Computed values

CuHg2InSe4 (I-42m) / HSE06 / V/N: 27.0 Å³ per atom
stannite-type Cu2HgSiTe4, +1.6% uniaxial strain parallel to [100] / PBEsol / V/N: 27.4 Å³ per atom
BaSc2Zn2 (Cmmm) / PET-OMat-S (machine-learned potential) / V/N: 27.0 Å³ per atom
Cd3ZnSeTe3 (R3m) / Stillinger-Weber (force field) / V/N: 30.9 Å³ per atom
W3Mo3Pt2 (P-4m2) / r²SCAN / V/N: 15.5 Å³ per atom
α-Si3N4 (P31c) / PBEsol / V/N: 10.5 Å³ per atom [measured: volume 10.49 Å³/atom (diffraction)]
CdIn2SnAs4 (I-42m) / HSE06 / V/N: 28.4 Å³ per atom
Sr2SeTe (R-3m) / PBEsol / V/N: 32.9 Å³ per atom
Ca2HfZrSb2P2 (P2/m) / rev-vdW-DF2 / V/N: 24.6 Å³ per atom
PbSiGe2 (C2/m), +2% uniaxial strain parallel to [010] / PBEsol / V/N: 26.2 Å³ per atom
BaGa2S2Se2 (Cccm) / PBEsol / V/N: 26.7 Å³ per atom
cubic SrFeO3 / rSCAN / V/N: 11.2 Å³ per atom
MgZnO2 (P4/mmm), superlattice with 1/1 periodicity / PET-OMat-S (machine-learned potential) / V/N: 9.9 Å³ per atom
MgTiN2 (R-3m) / HSE06 / V/N: 9.7 Å³ per atom
Ag2BaSrSb2 (P-4m2) / r²SCAN / V/N: 33.7 Å³ per atom
Al6N5P (P31m), -2.4% biaxial strain in the (0001) plane / r²SCAN / V/N: 11.3 Å³ per atom
GaAl3As2Bi2 (Cm) / PBEsol / V/N: 27.1 Å³ per atom
LaRhAl5 (P4/mmm) / vdW-DF / V/N: 20.5 Å³ per atom
TaReS3Te (P3m1) / optB86b-vdW / V/N: 20.5 Å³ per atom
LaInO3 (P63/mmc), +2.4% (0001) biaxial strain / PET-OMat-S (machine-learned potential) / V/N: 16.4 Å³ per atom [measured: unstrained LaInO3 (Pnma): volume 13.97 Å³/atom (295 K, diffraction)]
Y2LuAlS6 (R3) / r²SCAN / V/N: 22.6 Å³ per atom
Hf3Ru2Ga (P4/mmm) / PET-OMat-S (machine-learned potential) / V/N: 17.5 Å³ per atom
LaAlPb (I41md) / PBEsol / V/N: 27.2 Å³ per atom
Ta2V3Cr (R-3m) / SCAN+rVV10 / V/N: 14.4 Å³ per atom